DFT results

NiPdO<sub>2</sub> (R-3m); r2SCAN; theoretical least direct gap 0.92 eV
HfCuSbO (P4/nmm); HSE06; volume 16 Å³ per atom
Cu<sub>3</sub>Al<sub>2</sub> (P-3m1); r2SCAN; energy of formation -0.2 eV per atom [experiment: Cu3Al2 (phase not stated): formation enthalpy -26.2 kcal/mol (298 K)]
hexagonal Be₃Ni₂Tm (P6/mmm); PBE; energy of formation -0.4 eV per atom
delafossite AgTaN2 (R-3m); r2SCAN; volume 13 Å³ per atom
KNb<sub>6</sub>Se<sub>8</sub> (P-3); r2SCAN; theoretical band gap 0.0 eV
sodium lanthanum oxide (NaLaO<sub>2</sub>) (Pmmn); HSE06; theoretical least direct gap 5.06 eV
ferric oxychloride (FeOCl) (Pca2<sub>1</sub>); r²SCAN+U; net moment 0.0 μB per atom
Na<sub>4</sub>CoO<sub>3</sub> (Cc); PBE; volume 15 Å³ per atom [experiment: volume 14.67 Å³/atom (diffraction)]
K<sub>2</sub>OsNCl<sub>5</sub> (I4mm); PBE; volume 27 Å³ per atom [experiment: K2OsNCl5 (Pnma): volume 24.82 Å³/atom (diffraction)]
Cs<sub>2</sub>PtSn (Cmcm); r2SCAN; net moment 0.0 μB per atom
RbBaAlF6 (P3m1); HSE06; theoretical least direct gap 10.24 eV
Na<sub>2</sub>MnSO<sub>4</sub>F<sub>2</sub> (P-1); the learned potential PET-OMATPES, at its own relaxed structure and not DFT's; volume in a learned potential, at its own relaxed structure 12.47 Å³ per atom; formation energy in a learned potential, at its own relaxed structures -2.258 eV per atom; energy above rivals in a learned potential, at its own relaxed structures 5 meV per atom
Rb<sub>2</sub>TlPdCl<sub>5</sub> (Cmcm); r2SCAN; volume 29 Å³ per atom
Lu<sub>2</sub>MgZrO<sub>6</sub> (Cmc2<sub>1</sub>); HSE06; theoretical least direct gap 5.73 eV; density 7.72 g/cm³; energy above competing phases 60 meV/atom
Cs<sub>2</sub>PtHg (P-3m1); r2SCAN; density 6.71 g/cm³; energy above competing phases -15 meV/atom; cohesive energy 2.13 eV/atom; states at Fermi level 0.35 per eV per atom
Bi2Te3 (P-3m1); r²SCAN+rVV10; density 7.44 g/cm³; energy above competing phases 10 meV/atom; cohesive energy 2.78 eV/atom [experiment: Bi2Te3 (R-3m): density 7.856 g/cm³, cohesive energy 2.34 eV per atom (heats of formation)]
Rb2AuSb (Cmcm); r²SCAN+rVV10; density 5.56 g/cm³; energy above competing phases -36 meV/atom; cohesive energy 2.64 eV/atom
Fe2TiS4 (C2/m); r2SCAN; density 4.06 g/cm³; energy above competing phases 54 meV/atom; cohesive energy 4.59 eV/atom
CaZr<sub>4</sub>S<sub>8</sub> (F-43m); PBE; volume 25 Å³ per atom
Cs3Au3Sb2 (R-3m); HSEsol; theoretical band gap with spin-orbit coupling 1.58 eV; energy above competing phases -39 meV/atom
KNi2CrF8 (C2/m); r²SCAN+U+rVV10 (remark: the magnetic order is undecided); largest atomic moment 2.40 μB; magnetisation 0.07 T; lead of parallel spins over the best other order -4 meV per magnetic atom
W<sub>2</sub>O<sub>3</sub>I<sub>4</sub> (C2/m); HSE06+D3; energy of formation -1.0 eV per atom
Be<sub>4</sub>ReN<sub>5</sub> (Cc); r2SCAN; energy of formation -0.8 eV per atom
Tl<sub>2</sub>HgZnF<sub>6</sub> (R-3); r2SCAN; net moment 0.0 μB per atom
thallium gallium sulfide (TlGaS<sub>2</sub>) (I-4m2); HSEsol; theoretical band gap 1.7 eV [experiment: TlGaS2 (C2/c): band gap 2.45 eV (direct)]
Ti<sub>5</sub>V<sub>2</sub>B<sub>12</sub> (Immm); r2SCAN; net moment 0.0 μB per atom
BaPtH6 (R-3); r²SCAN+rVV10; theoretical band gap 3.1 eV
LiVF<sub>6</sub> (R-3); r²SCAN+U; energy of formation -2.9 eV per atom
rocksalt lutetium monoselenide; PBE; energy of formation -1.5 eV per atom
Ca<sub>2</sub>MnAlO<sub>5</sub> (Ima2); r2SCAN; density 3.75 g/cm³; energy above competing phases -2 meV/atom; cohesive energy 5.78 eV/atom; states at Fermi level 0.07 per eV per atom
scandium dihydride (ScH<sub>2</sub>) (Cmce); PBE; density 2.91 g/cm³; cohesive energy 3.39 eV/atom; states at Fermi level 0.37 per eV per atom [experiment: ScH2 (CaF2 type, Fm-3m): density 2.851 g/cm³ (298 K)]